Simulation summary

With r2SCAN, we obtain for Pt$_2$Ni$_2$GeSi (P4mm) a mean atomic volume of 13.1 Å³ per atom. With HISS, we obtain for Y$_2$Mn$_3$NiSi$_4$ (P$\bar{4}$m2) a calculated bandgap of 0.00 eV. Calculations on YPo (R$\bar{3}$m) with PBEsol yield a mean density of states in a window of roughly ±0.4 eV centred on E$_F$ of 0.669 states/eV per atom. Calculations on Zn4SbP3I4 (Cm) with GAM (remark: doubtful: the gap is so narrow that the bands may be crossed or inverted) yield a calculated bandgap of 0.04 eV. Calculations on SrWO$_4$ (I4$_1$/amd) with PBEsol yield a bulk elastic modulus of 67 GPa. Measurements on SrWO4 (scheelite, I41/a) find a bulk modulus of 63 GPa (powder, ADXRD in diamond-anvil cell). Calculations on a sheet of WMoS3Se (+2% uniaxial strain in its plane, at right angles to a shortest lattice vector, other dimensions held) with PBEsol (remark: doubtful) yield an orientationally averaged effective hole mass (harmonic average) of 0.488 m_0. With r2SCAN, we obtain for CSi$_4$ (Imm2) ((001) plane strained biaxially by +3%) a mean atomic volume of 16.2 Å³ per atom. With SCAN, we obtain for SnMgS$_2$ (I$\bar{4}$2d) a calculated lowest direct band-gap energy E$_{dir}$ of 1.473 eV. With HSE06, we obtain for Sn6TeSe (Pmm2) (+1.6% biaxial strain in the (010) plane) a calculated bandgap of 0.00 eV. Calculations on Ni$_2$GaS$_3$ (Cc) with r2SCAN yield a mean atomic volume of 16.9 Å³ per atom. Calculations on Cd$_4$MnS$_4$Se (I$\bar{4}$) (collinear AFM, moments changing sign from one (110) plane to the next) with r2SCAN yield a calculated bandgap of 1.37 eV. Calculations on IrMn (P4/mmm) ((001) plane strained biaxially by +1.5%) with PBEsol yield a mean atomic volume of 12.9 Å³ per atom. Experimentally, unstrained IrMn (P4/mmm) has a volume of 13.53 Å³/atom (diffraction).